Computed values

RbCeTeSe in R3m
functional: r²SCAN+rVV10
largest spin moment within a sphere: 1.03 μB

tetragonal LaYFe2Si2 in No. 99
functional: r2SCAN
largest spin moment within a sphere: 2.34 μB
best other order less best altermagnet: -72 meV per magnetic atom

Cu2FeGeS4 in I-42m
functional: r2SCAN
largest spin moment within a sphere: 3.21 μB
expt.: ordered moment 3.5 μB (for Fe, give or take 0.3, at 4.2 K, by neutron diffraction, on a powder)

orthorhombic ScHfCr4 in No. 22
functional: r2SCAN
largest spin moment within a sphere: 2.88 μB
best other order less best altermagnet: -3.1 meV per magnetic atom

La4GaSn3 in Pmm2
functional: r2SCAN
largest spin moment within a sphere: 0.18 μB

tetragonal ZnMnSnO4 in No. 91
functional: r²SCAN+U
largest spin moment within a sphere: 4.18 μB
best other order less best altermagnet: -2.0 meV per magnetic atom

monoclinic Li2MnHf2Se6 in No. 12
functional: r2SCAN
largest spin moment within a sphere: 4.40 μB

tetragonal FeIn2O4 in No. 141
functional: r²SCAN+U
largest spin moment within a sphere: 3.41 μB

tetragonal Ca2TiPd3Sb4 in No. 115
functional: r2SCAN
largest spin moment within a sphere: 0.53 μB

tetragonal Co2RhGa4 in No. 139
functional: r2SCAN
largest spin moment within a sphere: 1.07 μB
mean spin splitting in the top 1 eV of filled states: 0.121 eV
mean spin splitting in the bottom 1 eV of empty states: 0.11 eV
largest spin polarisation of a current: 25 %

cubic ScCoNiGa in No. 216
functional: r2SCAN
largest spin moment within a sphere: 1.42 μB

monoclinic KCu2H3P2O8F2 in No. 12
functional: r²SCAN+U
largest spin moment within a sphere: 0.77 μB
mean spin splitting in the top 1 eV of filled states: 0.019 eV
mean spin splitting in the bottom 1 eV of empty states: 0.013 eV
best other order less best altermagnet: 0.0 meV per magnetic atom

Na5V3F14 in Cccm
functional: r²SCAN+U
largest spin moment within a sphere: 1.52 μB
mean spin splitting in the top 1 eV of filled states: 0.020 eV
mean spin splitting in the bottom 1 eV of empty states: 0.008 eV
best other order less best altermagnet: 0.0 meV per magnetic atom

tetragonal V2Pt9Ga in No. 123
functional: r2SCAN
largest spin moment within a sphere: 1.41 μB

CaPdVO5 in P-1
functional: r2SCAN
largest spin moment within a sphere: 0.64 μB

monoclinic TlTiF4 in No. 15
functional: r²SCAN+U
largest spin moment within a sphere: 0.70 μB
mean spin splitting in the top 1 eV of filled states: 0.005 eV
mean spin splitting in the bottom 1 eV of empty states: 0.028 eV
best other order less best altermagnet: 0.0 meV per magnetic atom